DFT results

WC predicts that AlIn5N4P2 (space group No. 156) (remark: doubtful: it includes the strain energy of another functional's geometry) has a formation energy of -0.07 eV per atom.

PBEsol gives the Al_{Sn} defect in SnRuU (space group No. 157) (1 in 9) a substitutional energy of -0.16 eV.

PET-OMAD-S (machine-learned potential) predicts that Nb2TiSnS8 (space group No. 5) (remark: doubtful: it includes the strain energy of another functional's geometry) has a formation energy of -0.93 eV per atom.

PBEsol+D3(BJ) predicts that Cs substituting for K in KCNSe (space group P21/c) (1 in 8) (remark: doubtful: it includes the strain energy of another functional's geometry) has a substitutional energy of -0.13 eV.

HSE03 predicts that PtMgBaGe2(1 0 0) (space group No. 119) (6.6 Å film) (remark: doubtful: it includes the strain energy of another functional's geometry) has an E_surf of 0.85 J m⁻².

HSE06 gives the Ge_{Ga} defect in GaTa2C MAX phase (space group No. 194) (1 in 8) (remark: doubtful) a substitutional energy of 0.37 eV.

HSE06 gives the Bi_{Mo}^0 defect (5-fold site) in Mo2BiCuO8 (space group No. 1) (36-atom cell) (remark: doubtful) a computed maximum bandgap in the neighbourhood of the Fermi energy of 2.238 eV.

LDA gives Sc substituting for Bi in rhombohedral Bi2Se3 (space group R-3m) (7.14% Sc) a computed maximum bandgap in the neighbourhood of the Fermi energy of 0.606 eV and a computed ε(lowest unoccupied) − ε(highest occupied) of 0.606 eV. Experimentally, undoped Bi2Se3 (trigonal layered, R-3m) has a band gap of 0.2 eV (optical measurement).

PBEsol gives the (11-20) surface of Sc4Pt2CuZn (space group R-3m) (6.9 Å film) an E_surf of 1.40 J m⁻².

optB88-vdW gives an atomically thin sheet of Sn2NbS4Se2 (space group No. 12) (1 layer) a density of states N(E) averaged over approximately EF ± 0.2 eV of 0.244 states/eV per atom.

r²SCAN gives CdZn7Cs2P2As4 (space group No. 42) a density ρ of 5.349 g/cm3, an average distance from each atom to its closest neighbor of 2.657 Å, an a of 8.330 Å, a lattice parameter b of 8.407 Å, a c lattice constant of 21.23 Å and an average distance from Zn to its 4 nearest neighbors of 2.549 Å.

MS-B86bl gives BiPd2 (space group No. 36) a density of states N(E) averaged over approximately EF ± 0.4 eV of 0.363 states/eV per atom.

PBEsol predicts that a thin film exposing the (11-20) face of SnNi (about 14 Å thick) has a density of states N(E) averaged over approximately EF ± 0.2 eV of 0.559 states/eV per atom.

rev-vdW-DF2 gives Ga2Zn2MgBa (space group No. 164) a computed Eg of 0.00 eV.

LDA gives CoSn2 (cobalt distannide) (space group No. 140) a density of states N(E) averaged over approximately EF ± 0.4 eV of 0.527 states/eV per atom.

HSE06 gives PdBaO3 (space group No. 12) (remark: doubtful) a mh* (harmonic average over directions) of 2.436 m_0.

r²SCAN predicts that the (110) surface of NiAu3 (space group P4/mmm) (6.1 Å film) has an E_surf of 1.32 J m⁻².

r²SCAN predicts that the Ga_{In} defect in SnInCu (space group No. 216) (25% Ga) has an a of 6.302 Å, an average distance from the dopant site to its 4 nearest neighbors of 2.644 Å and a ΔV_atom/V_atom of -2.167 %.

SevenNet-0 (machine-learned potential) predicts that NbMo2Al8 (space group C2/m) has a wavenumber of the lowest-lying optical phonon at the Brillouin zone centre (negative if imaginary) of 79.33 cm-1.

optB88-vdW gives Ti3Se4(0 1 0) (space group No. 12) (8.7 Å film) a computed Eg of 0.00 eV. Experiment gives bulk Ti3Se4 (C2/m) a band gap of 0 eV (metallic, no gap).

r²SCAN predicts that N substituting for O (6-fold site) in A-type Y2O3 (space group P-3m1) (1 in 18) has a computed maximum bandgap in the neighbourhood of the Fermi energy of 2.662 eV and a computed ε(lowest unoccupied) − ε(highest occupied) of 0.985 eV. As measured, undoped Y2O3 (Ia-3) has a band gap of 5.8 eV.

HSE06 gives Ge13Si (space group No. 146) a computed maximum bandgap in the neighbourhood of the Fermi energy of 0.863 eV and a computed ε(lowest unoccupied) − ε(highest occupied) of 0.863 eV.

MACE-MPA-0 (machine-learned potential) predicts that the Pb_{Na} defect (site 3 of 3) in InNa3Cl6 (space group No. 146) (1 in 9) has a substitutional energy of 2.16 eV.

r²SCAN gives the Vac_{Ca}^0 defect in Ag3MgCa4 (space group No. 123) (32-atom cell) a mean outward relaxation of the nearest neighbours around the defect of -0.188 Å and a maximum host-atom displacement of 1.757 Å.

r²SCAN predicts that Cr4Mo5 (space group No. 139) has a formation energy of 0.22 eV per atom.

optPBE-vdW predicts that the (11-20) surface of In5N3P2 (space group R3m) (7.5 Å film) has an electron affinity of 4.82 eV.

HSE06 predicts that SrPSe3 (space group No. 14) (remark: doubtful: it includes the strain energy of another functional's geometry) has a formation energy of -1.08 eV per atom.

PBEsol gives the Sr_{Ra} defect (5-fold site) in Bi2CaRa2 (space group No. 9) (1 in 12) a substitutional energy of 0.09 eV.

r²SCAN predicts that Cu2Ag2TeO6(0 1 0) (space group No. 12) (4.4 Å film) (remark: not the ground state) has an electron affinity of 5.41 eV.

r²SCAN predicts that NbTa6 (space group No. 148) has a density of states N(E) averaged over approximately EF ± 0.2 eV of 1.304 states/eV per atom.

HSE06 gives Y4LaSe5(11-20) (space group No. 166) (8.1 Å film) a WF of 2.73 eV.

vdW-DF3-opt2 gives SnAuSb2(1 0 0) (space group No. 65) (5.9 Å film) (remark: doubtful) a density of states N(E) averaged over approximately EF ± 0.2 eV of 0.516 states/eV per atom.